DFT results

Ti3Cr2N5 in C2/m / PBEsol / volume: 9 A^3/atom
CoFe in #166 / EAM (force field) / volume: 11 A^3/atom [observed: CoFe (Pm-3m): volume = 11.66 Å³/atom (diffraction)]